First-principles data

Task: estimate the r2SCAN result for Al replacing Ga (6-fold site) in GaInSb2 [Cm, monoclinic] (1 out of 8).
Answer: density of states within about 0.4 eV of the Fermi level 0.363 states/eV per atom

Q: What does PBE give for a (010)-oriented surface of Mo2AsP [Pmc2_1, orthorhombic] (6.4 Å thick)?
A: The density of states within about 0.2 eV of the Fermi level is 0.701 states/eV per atom.

Task: estimate the r2SCAN+rVV10 result for Sn replacing Ge in GaScGeSiO7 [P1, triclinic] (1 out of 4).
Answer: substitution energy 0.54 eV

Task: estimate the HSE06 result for GeAsSe [Pnna, orthorhombic].
Answer: theoretical smallest direct gap 2.054 eV

Task: estimate the PBEsol result for Ge [Cmcm].
Answer: lattice constant a 4.019 Å, lattice constant b 11.18 Å, lattice constant c 13.23 Å, density 4.871 g/cm³, mean distance to the nearest neighbour 2.448 Å and shortest distance between two atoms other than H 2.446 Å
When Ge (fcc, Fd-3m) is measured, the density is 5.32 g/cm³ (293 K).

Task: estimate the PET-OMat-S (machine-learned potential) result for SnGeSeTe [Cm, monoclinic] (remark: doubtful: the cell is unstable against strain in DFT).
Answer: bulk modulus 29 GPa

Q: What does PBE give for the (010) surface of Nb3V2N5 [Amm2] (14.3 Å film) (remark: doubtful: it includes the strain energy of another functional's geometry)?
A: The surface energy is 3.00 J/m².

Q: What does PBEsol give for PdCo [P6_3/mmc, hexagonal]?
A: The density of states within about 0.2 eV of the Fermi level is 1.021 states/eV per atom, the mean Fermi velocity is 3.326 10⁵ m/s, the spin polarisation near the Fermi level is -73.09 % and the largest spin moment on one atom is 1.937 μB.
In experiments on PdCo (alloy, Fm-3m), the ordered moment is 2 μB (for Co, neutron diffuse scattering).